Task: estimate the DFT-r2SCAN result for intermetallic Ti3TaSn2(10-10) (P-3m1) (16.1 Å slab).
Answer: calculated band gap 0.0 eV

Task: estimate the DFT-r2SCAN result for Al2PAs(100) (Pca21) (6.8 Å slab).
Answer: calculated band gap 2.1 eV

When WB2 (P63/mmc) is measured, the band gap is 0 eV (metallic, no gap).
Task: estimate the WC result for AlB2-type WB2 (P6/mmm).
Answer: calculated band gap 0.0 eV

Task: estimate the HSEsol result for a (100)-oriented surface of potassium copper vanadium sulfide (K2CuVS4) (Fddd) (5.3 Å slab).
Answer: calculated band gap 1.1 eV